DFT results

compound	symmetry	case	method	remark	result	experiment
CaMg3Ta2N6	P1	-	r²SCAN	-	average volume per atom 14 Å^3/atom	-
Ca1 Cu4 Sb2	#166	-	optB88-vdW	doubtful: it includes the strain energy of another functional's geometry	ΔH_f -0.2 eV atom⁻¹	-
Ti4NiPd	P4/mmm	-	HSE06	-	N(E) within ~0.2 eV of E_F 0.514 states/eV per atom; isotropic shear modulus μ (Hill approximation) 60.60 GPa; Hill-averaged Young's modulus 160.9 GPa; elastic tensor component C11 258.5 GPa; elastic tensor component C12 85.44 GPa; elastic tensor component C13 137.6 GPa	-
Cd1 S1 Se1 Te4 Zn5	#8	-	rev-vdW-DF2	-	ΔH_f -0.6 eV atom⁻¹	-
Sr1 Te1	#194	P = 1.5 GPa	HSE06	without LO-TO splitting	highest-frequency Γ mode without LO–TO splitting 171 cm⁻¹	-
CdZnSSe	Pmm2	-1.2% biaxial strain in the (001) plane	PBE0	-	theoretical band gap 2.7 eV	Cd0.5Zn0.5S0.5Se0.5 (wurtzite, P63mc): band gap 2.45 eV (film, 300 K, optical transmission)
Ru3 Ta1	#194	-	PBEsol	-	average volume per atom 14 Å^3/atom	-
Al3 Nb2 Pt1	#65	(001) in-plane biaxial strain of +1%	r²SCAN	without LO-TO splitting	highest-frequency Γ mode without LO–TO splitting 343 cm⁻¹	-
Mo3Al5	Cmmm	-	PBEsol	-	N(E) within ~0.2 eV of E_F 0.668 states/eV per atom; isotropic shear modulus μ (Hill approximation) 74.39 GPa; Hill-averaged Young's modulus 194.2 GPa; VRH Poisson's ratio 0.305; longitudinal acoustic velocity (polycrystalline average) 6.706 km s⁻¹; shear sound speed (polycrystalline) 3.551 km s⁻¹	-
Bi1 Cu1 S3 Sr1	#63	-	r²SCAN	-	ΔH_f -1.1 eV atom⁻¹	-
Cs2 O4 Te1	#139	lattice parameters set to Rb2TeO4 values	RS-DDH	-	theoretical smallest direct gap 4.449 eV	-
C1 Sc2	#166	-	BEEF-vdW	-	N(E) within ~0.4 eV of E_F 0.742 states/eV per atom	-
SrLuZn2Si2	P-3m1	on the lattice of SrLaZn2Si2	HSE12s	-	N(E) within ~0.2 eV of E_F 0.407 states/eV per atom	-
Ge1 Si1	#115	-	PBEsol	-	average volume per atom 21 Å^3/atom	-
Cu2 La1 O6 Y1	#155	-	WC	-	average volume per atom 11 Å^3/atom	-
A15 Ta3Au	-	uniaxial strain ∥ [001]: -0.5%	PBEsol	-	average volume per atom 17 Å^3/atom	unstrained Ta3Au (Pm-3n): volume 17.78 Å³/atom (diffraction)